* Re6IrPd (space group P-6m2, No. 187): SevenNet-l3i5 (machine-learned potential) mean atomic volume 14.9 A^3/atom
* GeSi4C5 (space group I-4): DFT (PBEsol) mean atomic volume 10.7 A^3/atom
* HfTiN2 (space group P4/mmm, No. 123), +3% isotropic strain within the (001) plane: PET-OMat-S (machine-learned potential) mean atomic volume 11.3 A^3/atom
* double perovskite La2CrFeO6 (space group R-3, No. 148), uniaxial [0001] strain of -2%: DFT (PBE) (remark: not the ground state) mean atomic volume 12.1 A^3/atom
* TaMo3Se8 (space group Imm2, No. 44), +0.5% isotropic strain within the (010) plane: PBE+D3(BJ) mean atomic volume 20.2 A^3/atom
* HfSnSi2O8 (space group I-4m2, No. 119): LAK mean atomic volume 10.7 A^3/atom
* Sr2TiSnO6 (space group Fm-3m, No. 225), uniaxial [110] strain of +3%: DFT (PBEsol) mean atomic volume 12.8 A^3/atom
* CaBeCoGe2 (space group P4/nmm, No. 129): DFT (PBE) mean atomic volume 16.1 A^3/atom
* Al2AsSb (space group R3m): PET-OMAD-S (machine-learned potential) mean atomic volume 25.9 A^3/atom
* CaZn3O4 (space group I-42m): r2SCAN meta-GGA mean atomic volume 13.1 A^3/atom
* Li (space group Im-3m), started as I-43d: PET-MAD-S 1.6 (machine-learned potential) mean atomic volume 21.4 A^3/atom; vs observed: volume = 21.61 Å³/atom (293 K, diffraction)
* CuAlTi2O6 (space group R3, No. 146), uniaxial [1-100] strain of -1%: r2SCAN meta-GGA mean atomic volume 9.7 A^3/atom